Calculated properties

formula  symmetry  functional  mean atomic volume [Å3/atom]  lab value
zinc-blende InP  F4̄3m  r²SCAN  26  volume = 25.41 Å³/atom (diffraction)
fluorite-type BaF₂  -  r²SCAN  20  volume = 19.86 Å³/atom (diffraction)
SrAuSi₃  I4mm  r²SCAN+rVV10  19  -
MgAl₂O₄ spinel  -  SCAN  9  volume = 9.87 Å³/atom (diffraction)
Na₂In₂SiS₆  Cc  PBE  26  volume = 24.43 Å³/atom (293 K, diffraction)
Pb₂MnO₄  P4̄2₁c  r²SCAN0  15  volume = 14.98 Å³/atom (diffraction)
MnGeAs2  I-42d  revPBE+D3  22  -
KSb5S8  Pc  HSE06+D3  24  -